First-principles data

| crystal | symmetry | case | theory | remark | result | experimental value |
|---|---|---|---|---|---|---|
| BC₂N | Pmm2, No. 25 | - | PBE | - | V/N 5.9 Å3/atom | - |
| palladium (Pd) | - | - | LAK | - | V/N 16.4 Å3/atom | volume 14.71 Å³/atom (diffraction) |
| Si₂CN₄ | Aea2, No. 41 | under biaxial strain of +2.4% in the (001) plane | PBE0@PBE | - | calculated energy band gap 6.45 eV | - |
| indium gallium phosphide (InGaP₂) | P3m1, No. 156 | +2.4% (0001) biaxial strain, out-of-plane dimension fixed | PBEsol | without LO-TO splitting | ω_max(Γ) 336 cm^-1 | unstrained InGaP2 (alloy, F-43m): highest zone-centre phonon 372 cm⁻¹ (infrared transmission) |
| hexagonal close-packed iridium | - | at a pressure of 10 GPa | LDA | doubtful | average band velocity magnitude at EF 5.656 10⁵ m/s | - |
| scandium aluminum nitride (ScAlN₂) | R3̄m, No. 166 | - | rev-vdW-DF2 | without LO-TO splitting | ω_max(Γ) 680 cm^-1 | - |
| K2NaMnF6 | I4/mmm | - | PBE | - | V/N 15.2 Å3/atom | - |
| alpha-quartz silicon(IV) oxide | - | - | Vashishta (force field) | - | V/N 12.6 Å3/atom | volume 12.56 Å³/atom (diffraction) |